Simulation summary

Hf2N (P42/mnm) by PBEsol → electronic density of states near the Fermi level (within about 0.2 eV) 0.414 states/eV per atom
TiHfSnPbO6 (F-43m, cubic), at 6 GPa by PBE → cell volume per atom 13 Å^3/atom
ZrAl2CaO6 (P4/mmm, tetragonal) by SevenNet-0 (machine-learned potential) → VRH shear modulus G 113.5 GPa, VRH Young's modulus 286.4 GPa, C11 359.2 GPa, C12 126.7 GPa, C13 121.3 GPa, C33 344.3 GPa
Mo2WTiSi8 (I-4m2, tetragonal) by PBE → cell volume per atom 14 Å^3/atom
MoAl (Cmmm), +4.5% uniaxial strain along [100], other dimensions held by LDA (remark: doubtful) → average Fermi velocity 5.682 10⁵ m/s
ZrSi3O8 (P3m1, trigonal) by revPBE (remark: doubtful: it includes the strain energy of another functional's geometry) → ΔHf -2.7 eV/atom
Al2NP (P3m1, trigonal), uniaxial strain ∥ [1-100]: -2.4% by PBE → cell volume per atom 15 Å^3/atom
hexagonal diamond Sn (P63/mmc, hexagonal) by PBEsol (remark: without LO-TO splitting) → highest phonon wavenumber at q = 0 (without LO–TO splitting) 190 1/cm; vs experiment: Sn (beta-Sn, body-centred tetragonal, I41/amd): highest zone-centre phonon = 125.1 cm⁻¹ (300 K, Raman scattering)
CuBr (Pa-3, cubic) by PBEsol → lowest optical phonon frequency at Γ (imaginary shown as negative) 54.80 1/cm
Pd (Fm-3m, cubic) by PBE → cell volume per atom 15 Å^3/atom; vs experiment: volume = 14.71 Å³/atom (diffraction)
Zr3GeSn2 (Cm, monoclinic) by RPBE (remark: doubtful: it includes the strain energy of another functional's geometry) → ΔHf -0.4 eV/atom
InYGeSiO7 (P1, triclinic), biaxially strained by +2% in the (001) plane, cell otherwise fixed by PBE → elastic strain energy 8.381 meV per atom, average in-plane stress (tensile positive) 5.207 GPa